crystal	symmetry	case	experiment	functional	remark	result
Hg₄MgS₄Te	I4̄m2	-	-	HSE06	-	calculated E_gap 0.36 eV
Co₅Ir₂Ag₃	P3m1	-	-	r2SCAN	-	D(E) averaged from about 0.2 eV below to about 0.2 eV above EF 0.713 states/eV per atom; spin polarization near the Fermi level -55.00 %; highest spin moment of any atom 2.108 Bohr magnetons
Cs₄Li₂PBi	Amm2	-	-	LDA	-	electron band mass 0.17 m0
Zn₆HgSe₇	R3m	-	-	mTASK	-	hole effective mass mh* harmonically averaged over directions 0.464 m0
PbEr₃B	Pm3̄m	-	-	PET-OMat-S (machine-learned potential)	-	modulus of rigidity (Hill average) 55.26 GPa; VRH-averaged elastic modulus E 129.2 GPa; elastic tensor component C11 153.4 GPa; elastic tensor component C12 20.87 GPa; elastic tensor component C44 48.95 GPa; Poisson's ratio from the Hill-averaged bulk and shear moduli 0.169
B20 MnSi	-	-	saturation moment per atom 0.2 μB (B20, spontaneous moment per Mn; helimagnetic in zero field)	PBEsol	-	net magnetic moment μ 0.46 Bohr magnetons per atom
Pd2Ni12CuAg	Cmmm	-	-	BEEF-vdW	-	net magnetic moment μ 0.48 Bohr magnetons per atom
α-MoB₂	P6/mmm	uniaxial strain ε = -1% along [11̄00]	unstrained MoB2 (P6/mmm): volume 8.36 Å³/atom (diffraction)	HSE06	-	average volume per atom 8.6 Å³/atom
CdLuCsS₃	Cmcm	-	-	r2SCAN	-	theoretical density 5.055 g cm⁻³; mean nearest-neighbour distance 2.708 Å; lattice constant a 4.074 Å; unit-cell parameter b 15.64 Å; unit-cell parameter c 10.65 Å; mean first-shell distance at the S site 2.659 Å
ZrCdSi₂O₇	C2	uniaxial strain ε = -1.5% along [100]	-	GW (G₀W₀@HSE06)	-	calculated Eg^dir 6.582 eV
Hf2NbB6	P6/mmm	-	-	r²SCAN-L	-	enthalpy of formation -0.90 eV atom⁻¹
MgIn2S4	P63mc	-0.5% uniaxial strain along [1-100]	unstrained MgIn2S4 (Fd-3m): volume 21.80 Å³/atom (diffraction)	SevenNet-l3i5+D3(BJ) (machine-learned potential)	-	average volume per atom 23.4 Å³/atom
WMoZrO₈	Cm	uniaxial strain ε = -1.5% along [010]	-	PBEsol	-	calculated Eg^dir 2.789 eV
FeCo₃Hf₂	R3̄m	-	-	SevenNet-l3i5 (machine-learned potential)	-	K0 175 GPa
Cd4SnO5	I4/mmm	-	-	r2SCAN	-	average volume per atom 13.8 Å³/atom
AgSr₂O₂I	R3̄m	-	-	vdW-DF	-	average volume per atom 26.6 Å³/atom
Sn₃Ca₈GeP₈	P1	-	-	r2SCAN	-	electron band mass 0.71 m0
ZrCu₄S₄	I4̄2m	-	-	SevenNet-0 (machine-learned potential)	without LO-TO splitting	maximum zone-center phonon frequency (no LO-TO splitting) 405 cm-1
Bi₄Sc₅S	I4/mmm	-	-	HSEsol	-	D(E) averaged from about 0.2 eV below to about 0.2 eV above EF 0.212 states/eV per atom
Sr2ZrPdO6	Fm-3m	-	-	MACE-MPA-0 (machine-learned potential)	-	lowest zone-center optical phonon frequency (negative if imaginary) -136.6 cm-1
NS₂	Im3̄	-	-	LDA	doubtful: the gap is so narrow that the bands may be crossed or inverted	calculated Eg^dir 0.291 eV
TiLa₂N₂Se₂	I4/mmm	-	-	HSE12s	-	calculated Eg^dir 1.083 eV
CdCa₂O₃	P3̄m1	-	-	LDA	-	enthalpy of formation -2.90 eV atom⁻¹
W₃NbSe₈	Pmm2	-	-	r²SCAN+D3(BJ)	-	lattice constant a 3.339 Å; unit-cell parameter b 12.94 Å; unit-cell parameter c 5.786 Å; theoretical density 8.474 g cm⁻³; mean nearest-neighbour distance 2.537 Å